{"compound": "C5H3ClN2O2", "space_group": "P1, #1", "system": "at 2 GPa", "method": "r2SCAN+D3(BJ)", "computed Eg^dir [eV]": 2.854}
{"compound": "iron indium fluoride FeInF6", "space_group": "R-3m, #166", "method": "optPBE-vdW", "remark": "not the ground state", "formation energy [eV per atom]": -2.11}
{"compound": "Hf3Zr3GeSi2", "space_group": "P-62m", "system": "+1% biaxial strain in the (11-20) plane", "method": "r2SCAN", "unit-cell parameter a [Å]": 7.423, "c [Å]": 3.770, "mass density [g/cc]": 8.733, "average nearest-neighbor distance ⟨dNN⟩ [Å]": 2.785, "shortest Si nearest-neighbour distance [Å]": 2.761, "distance from silicon to the furthest atom in its first coordination sphere [Å]": 2.949}
{"compound": "lead cadmium tin sulfide Pb3Cd2Sn3S8", "space_group": "Cm, #8", "method": "MS1", "remark": "doubtful: it includes the strain energy of another functional's geometry", "formation energy [eV per atom]": -0.41}
{"compound": "Mg4ZnGa intermetallic", "space_group": "P4/mmm, #123", "system": "+1.5% uniaxial strain along [100]", "method": "SCAN+rVV10", "N(E) within ~0.2 eV of EF [states/eV per atom]": 0.355}
{"compound": "Tm2O2S (thulium oxysulfide)", "space_group": "P-3m1, #164", "method": "PBEsol", "unit-cell parameter a [Å]": 3.713, "c [Å]": 6.455, "mass density [g/cc]": 8.659, "average nearest-neighbor distance ⟨dNN⟩ [Å]": 2.336, "experimental value": "a = 3.74 Å (powder XRD), density 8.59 g/cm³ (X-ray)"}
{"compound": "manganese germanide Mn2Ge", "space_group": "P6_3/mmc, #194", "system": "-3% uniaxial strain along [0001]", "method": "WC", "total magnetic moment per atom [μB/atom]": 1.21}
{"compound": "CrAs2 (chromium diarsenide)", "space_group": "Pnn2, #34", "system": "at 5 GPa", "method": "MACE-MPA-0+D3(BJ) (machine-learned potential)", "remark": "doubtful: it relaxed to a cell whose proportions differ from the given one's by over 8%", "V/N [Å³/atom]": 15.7}
{"compound": "Ga2S3", "space_group": "I41md", "system": "+2% uniaxial strain along [001], other dimensions held", "method": "PBEsol", "me* [m_e]": 0.26}
{"compound": "samarium thallium telluride SmTlTe2", "space_group": "R-3m, #166", "method": "PBEsol+SOC", "N(E) within ~0.2 eV of EF [states/eV per atom]": 2.419, "highest spin moment of any atom [Bohr magnetons]": 5.276, "largest orbital moment magnitude on any atom [Bohr magnetons]": 2.004}
{"compound": "TiAg5 intermetallic", "space_group": "P4/mmm, #123", "method": "WC", "N(E) within ~0.2 eV of EF [states/eV per atom]": 0.581, "DOS spin polarization near EF [%]": 3.22, "highest spin moment of any atom [Bohr magnetons]": 0.979}
{"compound": "BaSrMg2Zn2N4", "space_group": "Amm2", "method": "PET-MAD-S 1.6 (machine-learned potential)", "wavenumber of the lowest-lying optical phonon at the Brillouin zone centre (negative if imaginary) [cm^-1]": -230.0}
{"compound": "HfPd2Cu intermetallic", "space_group": "P4/mmm, #123", "method": "r2SCAN", "formation energy [eV per atom]": -0.50}
{"compound": "polar orthorhombic zirconia", "system": "+3% shear strain between [010] and [100]", "method": "BLYP", "remark": "doubtful", "me* [m_e]": 1.84}
{"compound": "platinum oxide Pt3O8", "space_group": "R-3, #148", "system": "+2% biaxial strain in the (0001) plane, other dimensions held", "method": "PBEsol", "N(E) within ~0.4 eV of EF [states/eV per atom]": 0.678, "total energy per atom referenced to zero strain [meV atom⁻¹]": 6.928, "average in-plane stress (tensile positive) [GPa]": 5.350}
{"compound": "PdCu intermetallic", "space_group": "R-3m, #166", "system": "at 9 GPa", "method": "BLYP", "N(E) within ~0.2 eV of EF [states/eV per atom]": 0.480, "mean Fermi speed [10⁵ m/s]": 6.104}
{"compound": "Mg5PbSSe5", "space_group": "R3", "method": "RS-DDH", "computed bandgap energy [eV]": 2.57}
{"compound": "Nb2 S1 Se1", "space_group": "Cm, #8", "method": "r2SCAN", "N(E) within ~0.4 eV of EF [states/eV per atom]": 0.613}
{"compound": "Cd1 Pb4 S4 Te1", "space_group": "I4/m, #87", "system": "+0.5% uniaxial strain along [100]", "method": "PBEsol", "me* [m_e]": 0.22}
{"compound": "magnesium zirconium nitride MgZr3N4", "space_group": "Pm-3m, #221", "method": "HSE06", "N(E) within ~0.2 eV of EF [states/eV per atom]": 0.136, "G_Hill [GPa]": 175.9, "modulus of elasticity (Hill average) [GPa]": 428.3, "elastic stiffness c11 [GPa]": 491.6, "elastic stiffness c12 [GPa]": 133.1, "elastic stiffness c44 [GPa]": 173.7}
{"compound": "Ta3FeNi intermetallic", "space_group": "Cmme, #67", "method": "PBEsol", "N(E) within ~0.4 eV of EF [states/eV per atom]": 0.857, "DOS spin polarization near EF [%]": -8.27, "highest spin moment of any atom [Bohr magnetons]": 1.760}
{"compound": "Al2SSe2", "space_group": "P-3m1", "method": "r2SCAN+rVV10", "elastic stiffness c33 [GPa]": 40.42, "elastic stiffness c44 [GPa]": 7.53, "ν_VRH": 0.302}
{"compound": "Pt3Co3Al2 intermetallic", "space_group": "Pmmm, #47", "method": "PBEsol", "remark": "without LO-TO splitting", "maximum zone-center phonon frequency (no LO-TO splitting) [cm^-1]": 347}
{"compound": "rhombohedral perovskite lanthanum chromite", "method": "r2SCAN+rVV10", "computed Eg^dir [eV]": 2.415, "experimental value": "LaCrO3 (orthorhombic, Pnma): optical gap 3.4 eV (optical measurement)"}